First-principles data

| Formula | Space group | measured | Method | Remark | Longitudinal wave speed cL in a polycrystal [km/s] | Aggregate shear-wave velocity VS [km/s] | θD^el [K] |
|---|---|---|---|---|---|---|---|
| B₅P₂AsBiSb | P1 | - | PBEsol | - | 6.871 | 4.366 | 586.1 |
| EuBa₃H₄Cl₄ | I4mm | - | r2SCAN | - | 3.803 | 2.136 | 251.7 |
| rock salt calcium telluride | Fm3̄m | - | GAM | - | 3.883 | 2.290 | 232.4 |
| NaSr2O6I | Fm-3m | - | LDA | - | 5.875 | 3.377 | 477.5 |
| vacancy-ordered double perovskite Rb2ZrCl6 | Fm-3m | - | PBEsol | - | 2.676 | 1.489 | 161.3 |
| Cd2SnGeP3As | P1 | - | PBEsol | - | 4.641 | 2.502 | 287.2 |
| full-Heusler Ru₂TiSi | - | - | PBEsol | - | 7.183 | 4.003 | 563.2 |
| Ag₂Ra₂LiNaAs₄ | C222 | - | PBEsol | - | 3.613 | 2.096 | 241.3 |
| IrRuMnGe | F4̄3m | - | PET-OMat-S (machine-learned potential) | - | 5.226 | 2.721 | 376.9 |
| BeZn2TeSe2 | Cm | - | PBEsol | - | 4.455 | 2.447 | 288.7 |
| NiPt₂Fe | C2/m | - | PBEsol | - | 4.910 | 2.580 | 363.4 |
| rock salt strontium sulphide | - | - | PET-MAD-S 1.6 (machine-learned potential) | - | 5.287 | 3.135 | 341.9 |
| Ga₃Al₃NP₃As₂ | Pm | - | PET-MAD-S 1.6 (machine-learned potential) | - | 6.218 | 3.606 | 444.2 |
| B1 lead sulphide | - | longitudinal speed of sound 3460 m/s (NaCl type), transverse speed of sound 1910 m/s (NaCl type), Debye temperature 225 K (cubic NaCl, calorimetric, three-dimensional Debye fit, 50 K to room temperature) | HSE06 | - | 3.678 | 2.097 | 232.5 |
| Rh₃Fe₅ | Im3̄m | - | PET-OMat-S (machine-learned potential) | - | 5.483 | 2.705 | 382.8 |
| GaIn4AsPSb3 | Pm | - | PET-MAD-S 1.6 (machine-learned potential) | - | 3.854 | 2.081 | 221.4 |
| Sr3NBi | Pm-3m | - | r2SCAN | - | 4.240 | 2.671 | 286.1 |
| Au₃Na₂KC₆ | C2/m | - | PBEsol | - | 3.784 | 2.051 | 251.6 |
| FeNb₂Ta₃ | Cmmm | - | PBEsol | - | 4.609 | 2.065 | 273.5 |
| ZrRuIrAl | F-43m | - | PET-OMat-S+D3(BJ) (machine-learned potential) | - | 5.720 | 3.161 | 422.8 |
| BiSc₈SbTe₆ | Fmm2 | - | PBEsol | - | 4.456 | 2.514 | 284.8 |
| SrPb3 | Pm-3m | Debye temperature 135 K (by heat capacity, on a polycrystal) | PET-OMAD-S (machine-learned potential) | - | 2.450 | 1.283 | 137.2 |
| Pt₅Cr₃ | Cmmm | - | PBEsol | doubtful | 4.994 | 2.813 | 386.4 |
| HgZnLi₂Fr₂Se₄ | C222 | - | PBEsol | - | 2.788 | 1.635 | 180.1 |
| AlTlFr₂F₆ | Fm3̄m | - | PET-MAD-S 1.6 (machine-learned potential) | - | 3.003 | 1.557 | 193.1 |
| PdFe₅ | P2/m | - | r2SCAN | - | 5.394 | 2.573 | 371.1 |
| RhGdSi | Pnma | - | PBEsol | - | 4.793 | 2.574 | 328.5 |
| cubic perovskite SRO | - | SrRuO3 (Pnma): longitudinal speed of sound 6.312 km/s (polycrystal, 295 K, experimental column of Table IV), transverse speed of sound 3.083 km/s (polycrystal, 295 K, experimental column of Table IV), Debye temperature 448 K (polycrystal, from elastic constants, speeds of sound) | PET-OMat-S (machine-learned potential) | - | 6.064 | 3.107 | 446.3 |
| Pt₃W₂ReHf₆ | Cmmm | - | PBEsol | - | 4.122 | 2.031 | 261.0 |
| PtNi₇Si₄ | I4̄2m | - | PBEsol | - | 5.717 | 2.537 | 367.1 |
| FeSrO₂Cl | C2/m | - | PBEsol | not the ground state | 4.777 | 2.408 | 311.1 |
| ZnPdRhY | F4̄3m | - | SevenNet-l3i5 (machine-learned potential) | - | 3.738 | 0.864 | 113.0 |